{"compound": "Ga2BP3", "space_group": "Imm2", "system": "-3% biaxial strain in the (001) plane", "method": "DFT-PBEsol", "remark": "doubtful", "low-frequency dielectric constant": 12.1}
{"compound": "Mg1 S1 Se2 Zn2", "space_group": "P3m1", "method": "DFT (r2SCAN)", "low-frequency dielectric constant": 8.3}
{"compound": "B1 silver(I) chloride", "method": "DFT-PBEsol", "low-frequency dielectric constant": 12.2, "experiment": "static permittivity = 12.3 (cerargyrite)"}
{"compound": "ordered Al0.75In0.25As", "space_group": "P-43m", "system": "uniaxially strained by +1% along [110]", "method": "DFT-PBE", "remark": "doubtful", "low-frequency dielectric constant": 13.2}
{"compound": "ordered In0.25Ga0.25Al0.5N", "space_group": "P-42m", "system": "biaxial ε∥ = +1%, (001) plane", "method": "DFT-PBEsol", "low-frequency dielectric constant": 10.2}
{"compound": "ordered AlP0.8As0.2", "space_group": "Imm2", "system": "uniaxially strained by -3% along [100]", "method": "DFT-PBEsol", "remark": "doubtful", "low-frequency dielectric constant": 10.7}
{"compound": "Hf1 O4 Sn1", "space_group": "Cmmm", "system": "biaxial ε∥ = -0.75%, (001) plane", "method": "DFT-PBEsol", "low-frequency dielectric constant": 16.9}
{"compound": "2H delafossite silver aluminum oxide", "system": "biaxial ε∥ = +1.5%, (0001) plane", "method": "DFT-PBEsol", "low-frequency dielectric constant": 10.5}
{"compound": "Mg3 Se1 Te2", "space_group": "P3m1", "method": "DFT (LDA)", "low-frequency dielectric constant": 7.8}
{"compound": "rock-salt NaCl", "space_group": "Fm-3m", "method": "DFT-PBEsol", "low-frequency dielectric constant": 5.9, "experiment": "static permittivity = 5.9 (halite, 100 Hz to 10 MHz)"}
{"compound": "hafnium orthosilicate (HfSiO4)", "space_group": "Cmmm", "system": "at the lattice parameters of TiSiO4", "method": "DFT-PBEsol", "low-frequency dielectric constant": 16.6, "experiment": "unstrained HfSiO4 (amorphous): static permittivity = 15"}
{"compound": "cubic boron arsenide", "space_group": "F-43m", "method": "DFT-PBEsol", "low-frequency dielectric constant": 10.0}
{"compound": "ordered AlP0.75As0.25", "space_group": "Cm", "system": "biaxial ε∥ = +1.2%, (001) plane", "method": "DFT-PBE", "low-frequency dielectric constant": 10.8}
{"compound": "ordered Sn0.5Ge0.5O2", "space_group": "I-4", "system": "at the lattice parameters of SnSiO4", "method": "DFT-PBE", "low-frequency dielectric constant": 5.9}
{"compound": "ordered Sc0.5In0.25Al0.25N", "space_group": "Cm", "system": "2.5 GPa", "method": "DFT-PBE", "low-frequency dielectric constant": 44.2}
{"compound": "ordered Mg0.5Zn0.5O", "space_group": "P3m1", "system": "biaxial ε∥ = +1%, (11-20) plane", "method": "DFT-PBEsol", "low-frequency dielectric constant": 7.7}
{"compound": "ordered W0.5Mo0.5S1.5Se0.5", "space_group": "P3m1", "system": "biaxial ε∥ = +1%, (0001) plane", "method": "PBE+D3(BJ)", "low-frequency dielectric constant": 12.9}
{"compound": "2H-tungsten diselenide", "space_group": "P63/mmc", "system": "(0001) biaxial strain, ε∥ = +1%, ε⊥ = 0", "method": "PBE+D3(BJ)", "low-frequency dielectric constant": 13.2, "experiment": "unstrained WSe2 (P63/mmc): static permittivity = 9 (along c)"}
{"compound": "CdI2-type MgI2", "space_group": "P-3m1", "method": "PBE+D3(BJ)", "low-frequency dielectric constant": 7.5}
{"compound": "Be3 Na2 S4", "space_group": "P-6m2", "system": "biaxial ε∥ = +2.4%, (0001) plane", "method": "DFT-PBEsol", "low-frequency dielectric constant": 7.0}
{"compound": "Sc2InN3", "space_group": "P-3m1", "system": "at 4.5 GPa", "method": "DFT-PBE", "low-frequency dielectric constant": 44.1}
{"compound": "ordered Ge0.25Si0.75O2", "space_group": "Immm", "method": "DFT-PBEsol", "low-frequency dielectric constant": 11.6}
{"compound": "ordered Cd0.5Zn0.5F2", "space_group": "Cmmm", "system": "uniaxially strained by -2% along [100]", "method": "DFT-PBEsol", "low-frequency dielectric constant": 8.4}
{"compound": "hafnium diselenide (HfSe2)", "space_group": "P21/c", "system": "biaxial ε∥ = -2%, (100) plane", "method": "DFT (r2SCAN)", "remark": "doubtful", "low-frequency dielectric constant": 21.5, "experiment": "unstrained HfSe2 (CdI2 type, P-3m1): static permittivity = 38.2 (in the basal plane, 298 K, from oscillator fit to reflectance, infrared reflectance)"}
{"compound": "TiSiC2", "space_group": "P3m1", "system": "+1.5% biaxial strain in the (0001) plane", "method": "DFT-PBEsol", "remark": "doubtful", "low-frequency dielectric constant": 22.9}
{"compound": "ordered Ga0.2Al0.8Sb", "space_group": "Imm2", "system": "(100) biaxial strain, ε∥ = +1.5%, ε⊥ = 0", "method": "DFT-PBEsol", "remark": "doubtful", "low-frequency dielectric constant": 15.1}
{"compound": "I1 Mg1 P1 Zn1", "space_group": "P3m1", "system": "8 GPa", "method": "DFT-PBEsol", "remark": "doubtful", "low-frequency dielectric constant": 11.8}
{"compound": "spinel sodium molybdate", "system": "uniaxially strained by +0.5% along [001]", "method": "DFT-PBEsol", "low-frequency dielectric constant": 6.5, "experiment": "unstrained Na2MoO4 (Fd-3m): static permittivity = 4.1 (ceramic, microwave, 13.394 GHz)"}
{"compound": "ordered Sc0.5Al0.5N", "space_group": "C2/m", "method": "DFT (r2SCAN)", "low-frequency dielectric constant": 48.0}
{"compound": "vacancy-ordered double perovskite potassium hexabromoplatinate", "space_group": "Fm-3m", "system": "(001) biaxial strain, ε∥ = +3%, ε⊥ = 0", "method": "DFT (LDA)", "remark": "doubtful", "low-frequency dielectric constant": 12.9}
{"compound": "aluminum nitride (AlN)", "system": "(0001) biaxial strain, ε∥ = +2%, ε⊥ = 0", "method": "DFT-PBEsol", "low-frequency dielectric constant": 9.1, "experiment": "unstrained AlN (wurtzite, P63mc): static permittivity = 9.14 (quoted from earlier experiment)"}
{"compound": "ordered GaP0.75As0.25", "space_group": "Amm2", "method": "DFT-PBE", "remark": "doubtful", "low-frequency dielectric constant": 13.6}